First-principles data

Compound  Symmetry  System  measured  Functional  Atomic volume [A^3/atom]
ZnCoFe2  P4/mmm  -  -  PET-OMat-S (machine-learned potential)  12.0
Ag3Cu3Sn2  Pm  -  -  DFT-PBEsol  16.2
AlTaO4 (aluminium tantalate)  C2/m  -  volume 11.73 Å³/atom (diffraction)  DFT (r2SCAN)  11.8
CuIr2  Fm-3m  P = 20 GPa  -  PW91  14.4
CSn3  Pm  -  -  DFT-PBEsol  24.5
B2 CoTi  Pm-3m  uniaxially strained by -2.25% along [111]  -  MEAM (force field)  12.3
Bi2ZrCa  R-3m  -  -  DFT (LDA)  27.9
InCuCoSb  Pmn2_1  +1.2% (001) biaxial strain  -  PET-OMat-S (machine-learned potential)  18.3
Rb2GeS3  C2/m  +1.5% (001) biaxial strain  unstrained Rb2GeS3 (C2/m): volume 30.40 Å³/atom (296 K, diffraction)  PET-OMat-S (machine-learned potential)  33.1
Ti3Si3N8  Pm  -  -  PET-OMat-S (machine-learned potential)  12.3
FeRuBi2O6  R3  +1.6% (0001) biaxial strain  -  DFT-PBE  12.9
CSi9  Cm  -2.4% uniaxial strain along [001]  -  DFT-PBE  17.8
ZrHf2S4Se2  P3m1  -0.5% biaxial strain in the (0001) plane  -  PBE+D3(BJ)  22.3
Sn2PbBaO6  P4/mmm  -  -  DFT-PBEsol  13.7
Zr2NbCN2  Immm  -  -  PET-OMat-S (machine-learned potential)  12.0
Al6Co5Rh  P4/mmm  -  -  DFT-PBEsol  11.6
Ta3N5 (tritantalum pentanitride)  Imm2  +1.5% (001) biaxial strain  unstrained Ta3N5 (Cmcm): volume 12.82 Å³/atom (diffraction)  DFT (LDA)  11.4
ordered MoS0.25Se1.25Te0.5  Pm  uniaxially strained by -0.75% along [010]  -  PET-OMAD-S+D3(BJ) (machine-learned potential)  19.3
Zn3S2Se  P3m1  -  -  DFT-PBE  21.4
SnGeSi2O8  Cmm2  +3.6% uniaxial strain along [100]  -  MACE-MPA-0+D3(BJ) (machine-learned potential)  9.6
Bi2SnTe4  I-4m2  uniaxially strained by +1% along [001]  -  rev-vdW-DF2  36.9
AgCu7O4  P2/m  +0.75% biaxial strain in the (010) plane  -  PET-OMAD-S (machine-learned potential)  13.1
Ni2PdPt  C2/m  -  -  SevenNet-l3i5 (machine-learned potential)  13.5
TiMoAl4  Amm2  -  -  PET-OMAD-S (machine-learned potential)  15.3
Hf3Cu4Ge2  P-62m  -  -  PET-OMAD-S (machine-learned potential)  15.2
Sn2Cu3Co3  Pmm2  uniaxially strained by -1.5% along [010]  -  MACE-MPA-0 (machine-learned potential)  13.4
AlFeY2O6  Fm-3m  P = 20 GPa  -  DFT-PBE  9.5
Pb4CuSe4S4  R3m  -  -  DFT-PBE  27.6
ordered In0.4Ga0.2Al0.4P  R3m  uniaxially strained by +3.6% along [1-100]  -  DFT (r2SCAN)  22.9
Ba2ZrSnO6  P4/mmm  -  -  MACE-MPA-0 (machine-learned potential)  15.0
Sc3InN4  R-3m  -  -  PET-OMat-S (machine-learned potential)  11.9
CaCu5-type Cu5Sr  -  -3% (0001) biaxial strain  unstrained Cu5Sr (P6/mmm): volume 16.21 Å³/atom (diffraction)  DFT (LDA)  14.4